Simulation summary

We ran r²SCAN+U on titanium difluoride in No. 136 and found that its density ρ is 3.56 g/cc. In experiments on TiF2 (phase not stated), the density is 3.7 g/cm³.
When sodium bismuthate in No. 52 is calculated with HSE06, the calculated smallest direct gap is 1.98 eV.
We ran r²SCAN+rVV10 on Ba2HgAs2 in No. 64 and found that its density ρ is 5.66 g/cc, its energy relative to competing phases is 67 meV atom⁻¹ and its E_coh is 3.29 eV atom⁻¹.
When LiMn2O2(PO4) in No. 2 is calculated with r²SCAN+U, the largest atomic magnetic moment is 3.26 Bohr magnetons and the magnetic energy difference ΔE = E_other − E_FM (lowest-energy other order) is -54.6 meV per magnetic atom.
We ran r2SCAN on RbBS2 in No. 167 and found that its volume is 27.6 Å³/atom. In the lab, it shows a volume of 26.48 Å³/atom (diffraction).
When LiMnTc2O6 in No. 146 is calculated with r²SCAN+U, the ΔE_f is -1.87 eV atom⁻¹.
We ran r²SCAN+U, with Eu²⁺ and U = 5 eV on EuIF in P4/nmm and found that its bottom of the unoccupied 4f states (r2SCAN+U) is 11.5 eV and its energy position of the topmost occupied 4f state from r²SCAN+U is 0.9 eV.
We ran r²SCAN+U on ScVCl2F4 in No. 1 (gap: own, wavelength: 589, thickness: 500) and found that its calculated absorption onset relative to the band gap is 0.16 eV, its calculated E_P at the smallest direct gap is 0.01 eV, its optical absorption coefficient α at 589 nm is 0.00 per μm, its theoretical maximum solar cell efficiency for a film 500 nm thick is 10.7 %, its 589 nm refractive index is 1.86 and its birefringence (λ = 589 nm) is 0.200.
When nickel monoboride in No. 194 is calculated with r2SCAN, the volume is 8.4 Å³/atom. As measured, NiB (Cmcm) has a volume of 8.02 Å³/atom (diffraction).
We ran r2SCAN on CoOsS4 in P21/c and found that its density ρ is 7.14 g/cc, its energy relative to competing phases is 10 meV atom⁻¹, its E_coh is 4.58 eV atom⁻¹ and its N(E_F) is 0.18 per eV per atom.
When NbMoB2 in No. 38 is calculated with PBE, the density ρ is 8.01 g/cc, the energy relative to competing phases is -6 meV atom⁻¹, the E_coh is 7.11 eV atom⁻¹ and the N(E_F) is 0.40 per eV per atom.
We ran HSE06 on LuAP in No. 12 and found that its calculated smallest direct gap is 5.83 eV and its density ρ is 6.69 g/cc. Experiment gives LuAlO3 (perovskite, Pnma) a density of 8.3 g/cm³ (single crystal, Ce-activated).